Calculated properties

Q: What does r²SCAN give for W2Mo3 in C2/m?
A: The D(E) averaged from about 0.2 eV below to about 0.2 eV above EF is 0.510 states/eV per atom.

Q: What does GGA-PBEsol give for Ni4SiHf3 in Pm?
A: The average distance from the Hf site to its first coordination shell is 2.662 Å.

Q: What does LAK give for Mn2FeNi in P4/mmm?
A: The D(E) averaged from about 0.2 eV below to about 0.2 eV above EF is 0.552 states/eV per atom, the spin polarization near the Fermi level is -59.17 % and the maximum site-projected spin moment is 3.761 μB.

Task: estimate the LDA result for a freestanding sheet of ZrPtS4.
Answer: E_vac − E_CBM 5.44 eV

Q: What does HSE give for a freestanding sheet of Ga2TeSe (both in-plane lattice constants changed by +3%)?
A: The computed Eg is 1.91 eV.

Task: estimate the Tersoff (force field) result for Ge3Si in R3m (-2.25% biaxial strain in the (0001) plane, other dimensions held) (remark: without LO-TO splitting).
Answer: highest-frequency Γ mode without LO–TO splitting 456 cm⁻¹

Q: What does GGA-PBE give for Au in Fm-3m?
A: The average volume per atom is 18.2 Å³/atom.
As measured, Au (Fm-3m) has a volume of 16.88 Å³/atom (293 K, diffraction).

Q: What does PET-OMat-S (machine-learned potential) give for Hg5S3Se2 in I-4m2?
A: The average volume per atom is 28.5 Å³/atom.

Task: estimate the GGA-PBE result for PdCuIn in P3m1.
Answer: density ρ 9.666 g/cm³, average nearest-neighbor distance ⟨dNN⟩ 2.668 Å, a-axis lattice constant 4.378 Å, unit cell dimension c 2.948 Å and Pd-site bond length averaged over the 11 nearest neighbours 2.868 Å

Q: What does GGA-PBE give for HfSi4C3Ge2 in P3m1?
A: The computed Eg is 0.00 eV.

Task: estimate the LDA result for gray tin (tin).
Answer: average volume per atom 34.3 Å³/atom
As measured, it has a volume of 34.19 Å³/atom (diffraction).

Task: estimate the optB86b-vdW result for InS in Fm-3m.
Answer: D(E) averaged from about 0.2 eV below to about 0.2 eV above EF 0.500 states/eV per atom, Fermi-surface average of vF 7.611 10⁵ m/s and relative energy E_rel (reference: P63/mmc structure) 59.15 meV atom⁻¹

Task: estimate the GGA-PBEsol result for ScAlN2 in P4/mmm.
Answer: formation enthalpy -1.56 eV/atom

Q: What does GGA-PBEsol give for AuBiO2 in P4mm?
A: The average volume per atom is 15.2 Å³/atom.

Q: What does PET-OMAD-S (machine-learned potential) give for hexagonal diamond silicon (biaxially strained by +0.5% in the (10-10) plane)?
A: The frequency of the lowest Γ-point optical mode (negative values denote imaginary frequencies) is 86.02 cm⁻¹.

Q: What does MACE-MPA-0 (machine-learned potential) give for MgCdZn2O4 in Amm2 ([100] axis strained uniaxially by -1%)?
A: The strain energy is 0.434 meV atom⁻¹ and the σ_uniaxial (tensile > 0) is -0.988 GPa.